DFT results

Task: estimate the PBE+D3(BJ) result for a free-standing 2D crystal of Hf2TiS6 in C2/m (2 layers thick).
Answer: ionization energy 6.10 eV

Q: What does rev-vdW-DF2 give for a (110) slab of Sc2AlN3 in I4/mmm (film thickness 4.4 Å)?
A: The ionization energy is 3.82 eV.

Q: What does DFT-PBE give for the (0001) surface of beta-Ge3N4 in P63/m (7.7 Å film)?
A: The ionization energy is 5.92 eV.

Task: estimate the rev-vdW-DF2 result for a sheet of α-GeSe in Pnma (1 layer).
Answer: ionization energy 4.68 eV
Experiment gives GeSe (orthorhombic (GeS-type, Pnma)) an ionisation energy of 5.47 eV (photoemission).

Task: estimate the DFT (LDA) result for a (110) slab of zinc blende CdSe (film thickness 8.6 Å).
Answer: ionization energy 5.99 eV
Experiment gives CdSe (wurtzite, P63mc) an ionisation energy of 6.62 eV ((110) face, photothreshold).

Q: What does DFT-HSE06 give for a (100) film of SnO2 (about 12 Å thick)?
A: The ionization energy is 9.23 eV.

Task: estimate the DFT-PBEsol result for a (11-20) slab of Si2GeSn in R3m (film thickness: 4.1 Å, termination: H).
Answer: ionization energy 4.99 eV

Q: What does DFT-PBE give for a (100) slab of GeSc2Te4 in I-4m2 (film thickness 5.9 Å)?
A: The ionization energy is 5.00 eV.

Task: estimate the revPBE+D3(BJ) result for a sheet of CdCl2 in R-3m (5 layers).
Answer: ionization energy 7.94 eV

Q: What does DFT-PBEsol give for a free-standing 2D crystal of W2MoTe3SSe2 (remark: doubtful)?
A: The ionization energy is 4.83 eV.

Q: What does DFT-PBE give for the (100) surface of AgCuAs2S2 in Pmn21 (3.9 Å film)?
A: The ionization energy is 5.11 eV.

Task: estimate the DFT (LDA) result for a (10-10) slab of MgSn2Br6 in P-31m (film thickness 6.1 Å).
Answer: ionization energy 6.18 eV

Task: estimate the DFT-HSE06 result for a neutral V(Mo) center in a sheet of MoS2 (36-site supercell).
Answer: ionization energy 6.19 eV

Q: What does DFT-HSE06 give for a (110) slab of cubic AlSb (film thickness 8.8 Å)?
A: The ionization energy is 5.31 eV.
In experiments on it, the ionisation energy is 5.22 eV (single crystal, (110) face, 2e+17 carriers per cm³, 300 K, p-type, photoemission threshold).

Task: estimate the PBEsol+D3 result for a free-standing 2D crystal of InSe in R3m (1-layer slab).
Answer: ionization energy 5.99 eV

Task: estimate the DFT (LDA) result for a (0001) slab of hexagonal K3Sb (film thickness 16.0 Å).
Answer: ionization energy 2.55 eV
Measurements on K3Sb (phase not stated) find an ionisation energy of 2.6 eV (film, photoelectric threshold energy, photoemission threshold).

Q: What does r2SCAN+D3(BJ)-ATM give for a (10-10) slab of LaYO3 in R32 (film thickness 3.5 Å)?
A: The ionization energy is 5.11 eV.

Task: estimate the DFT-PBEsol result for a free-standing 2D crystal of Sn4S3O.
Answer: ionization energy 4.91 eV

Q: What does DFT-HSE06 give for a (010) slab of KScBr4 in Cmmm (film thickness 10.6 Å)?
A: The ionization energy is 7.64 eV.

Q: What does DFT-PBEsol give for a (10-10) slab of CdS in P6_3/mmc (film thickness 13.2 Å)?
A: The ionization energy is 5.75 eV.
As measured, CdS (phase not stated) has an ionisation energy of 7.26 eV (photothreshold).

Q: What does r2SCAN+rVV10 give for a free-standing 2D crystal of WSSe in Cm (1-layer slab)?
A: The ionization energy is 5.58 eV.

Q: What does DFT (LDA) give for a (110) slab of alpha-CsCl (film thickness 8.4 Å)?
A: The ionization energy is 5.65 eV.
When CsCl (Pm-3m) is measured, the ionisation energy is 7.71 eV (photoelectric threshold).

Task: estimate the LAK result for a (001) slab of alpha-cristobalite GeO2 (film thickness 9.0 Å).
Answer: ionization energy 8.41 eV

Task: estimate the PBEsol+D3 result for a free-standing 2D crystal of H4CdZnO4 in P2/m (2 layers thick).
Answer: ionization energy 3.98 eV

Q: What does DFT-PBEsol give for the (101) surface of Bi2O2Te in I4/mmm (11.3 Å film)?
A: The ionization energy is 3.97 eV.

Task: estimate the DFT-PBEsol result for a (001) slab of GeSiN2O in P2_1 (film thickness 4.8 Å).
Answer: ionization energy 6.57 eV

Q: What does HSE06@PBE give for a (010) slab of MgCd2HgSe4 in Cm (film thickness 8.6 Å)?
A: The ionization energy is 6.33 eV.

Task: estimate the DFT (LDA) result for a free-standing 2D crystal of Ga2TeSe in Cm (4 layers thick) (remark: doubtful).
Answer: ionization energy 5.08 eV

Q: What does PBE+D3(BJ) give for a free-standing 2D crystal of WSeTe in R3m (1-layer slab) (remark: doubtful)?
A: The ionization energy is 5.25 eV.

Task: estimate the DFT-PBEsol result for a (111) slab of cubic Li2S (film thickness 6.6 Å).
Answer: ionization energy 4.68 eV

Q: What does DFT-PBEsol give for the (001) surface of PbSO3 in Pnma (10.2 Å film)?
A: The ionization energy is 6.05 eV.

Task: estimate the DFT-PBEsol result for a (11-20) slab of InGaBi2 in P3m1 (film thickness 4.6 Å).
Answer: ionization energy 4.63 eV